First-principles data

According to r²SCAN+rVV10, a Sb_Bi center in Bi2OS2 in Ibam, #72 (1 in 12) has an energy of substitution of 0.20 eV.
According to MS0, Bi4HfNbSi4Zr2 in I4mm, #107 (remark: doubtful: it includes the strain energy of another functional's geometry) has an enthalpy of formation of -0.30 eV atom⁻¹.
According to PBEsol, In3Ni in P42/mnm, #136 has a volume per atom of 20.7 A^3/atom.
According to r²SCAN+rVV10, a neutral Ba_Sr center in Ba2Ga2SrZn2 in R-3m, #166 (28-atom cell, from the pure elements) has an E_form of 0.24 eV.
At the r²SCAN level, Ba2S6SiSn in C2, #5 shows a hole effective mass m_h* harmonically averaged over directions of 1.338 m0 and a median ħω of optical transitions of 6.636 eV.
At the HSE12s level, orthorhombic antiperovskite OSiSr3 shows a calculated smallest direct gap of 0.694 eV. As measured, OSiSr3 (Pnma) has a band gap of 0.84 eV (powder, diffuse reflectance).
According to PBEsol, a Hf_Y center in Al3Cu2Y in P6/mmm, #191 (1 in 6) has a DOS near E_F (about ±0.4 eV) of 0.294 states/eV per atom.
According to PET-OMat-S (machine-learned potential), a (001)-oriented surface of MnSbTi in P4/nmm, #129 (12.1 Å film) has a γ_surf of 0.38 J m-2.
According to r²SCAN+rVV10, C7Sn in P-43m, #215 has a calculated bandgap of 1.57 eV.
According to r²SCAN, a neutral Ag_Cu center in AgCu2Ni3Sn2 in P-4m2, #115 (32-atom cell, from the pure elements) has an E_form of 0.43 eV.
According to PBEsol, a Mg_Ca center in CaO4Tl2 in Cmcm, #63 (1 in 6) has a calculated HOMO-LUMO energy gap ΔE_HL of 0.000 eV.
At the PBEsol level, the (100) surface of VPd2 in Immm (4.0 Å film) shows a γ_surf of 2.33 J m-2.
At the PET-MAD-S 1.6 (machine-learned potential) level, a (110)-oriented surface of Ag4LaMg5 in P4/mmm, #123 (9.3 Å film) shows a γ_surf of 0.87 J m-2.
At the MS0 level, a Fe_Ge center in AgGeP3Si in Cm, #8 (25% Fe) (remark: doubtful) shows a total spin moment per cell of 0.804 Bohr magnetons and a maximum spin magnetic moment on a single atom of 0.973 Bohr magnetons.
At the HSE12s level, Hf2S3Se3V in Cm, #8 shows a calculated bandgap of 0.00 eV.
According to r²SCAN+D3(BJ), a 2D slab of AsP in P21/m, #11 (1 layer) has an electron affinity (EA) of 4.03 eV.